Simulation summary

Ti2NbCu6Al3 [P4/mmm], -1.5% biaxial strain in the (001) plane, other dimensions held
functional: DFT-r2SCAN
remark: doubtful
E_strained − E_unstrained: 6.523 meV atom⁻¹
average in-plane normal stress (+ tensile, − compressive): -5.228 GPa

FePt₃ [I4/mmm], (001) in-plane biaxial strain of -0.75%
functional: r2SCAN+rVV10
density of states within about 0.2 eV of the Fermi energy: 0.811 states/eV per atom
mean Fermi velocity ⟨vF⟩: 3.296 10⁵ m/s
DOS spin polarization near EF: -19.63 %
highest spin magnetic moment among all atomic sites: 3.469 μB
orbital contribution to the magnetic moment of the most magnetic element: 0.092 μB
E_strained − E_unstrained: 1.623 meV atom⁻¹
measured: unstrained FePt3 (Pm-3m): ordered moment 3.3 μB (for Fe, neutron diffraction)

ordered Hf₀.₅Zr₀.₅O₂ [P-4m2], (001) in-plane biaxial strain of +2.4%
functional: AM05
remark: doubtful
directionally averaged hole effective mass (harmonic mean): 1.368 m0

SiGeC2 [P3m1], at 2 GPa
functional: SevenNet-l3i5 (machine-learned potential)
volume: 11.2 A^3/atom

PdNiCuIn [Pmmm]
functional: N12
lowest ω_opt(Γ) (< 0 if imaginary): 96.13 cm-1

Ti₄Pt₅Al [P4/mmm]
functional: PET-OMat-S (machine-learned potential)
K0: 185 GPa

Au₂AgSn [P4/mmm]
functional: DFT-PBEsol
K0: 116 GPa

In₄Ga₂Se₅S [P3m1]
functional: B3PW91
calculated minimum direct band gap: 1.539 eV

Ru4Rh2NiAl7 [C2/m]
functional: PET-OMat-S (machine-learned potential)
volume: 13.3 A^3/atom

Pb₃HgSSe₃ [Pm], with the lattice vectors of Cd₃HgSSe₃
functional: DFT-PBEsol
median optical transition energy E_med: 2.673 eV

thortveitite (scandium pyrosilicate) [C2/m], under 3 GPa
functional: DFT-HSE06
unit cell dimension a: 6.464 Å
cell parameter along the b axis: 8.449 Å
c-axis length: 4.663 Å
volumetric mass density: 3.449 g/cc
average nearest-neighbor distance: 1.701 Å
avg. NN distance at the Sc site (6 neighbors): 2.110 Å
measured: Sc2Si2O7 (C2/m): a = 6.505, b = 8.501, c = 4.68 Å (295 K, powder X-ray diffraction, on the paper's own axes); Sc2Si2O7 (thortveitite, C2/m) at ambient pressure: density 3.3 g/cm³

BaZrPbO₅ [C2/c], (100) plane strained biaxially by +1%, remaining dimensions unchanged
functional: DFT-r2SCAN
electron effective mass m*: 0.41 m0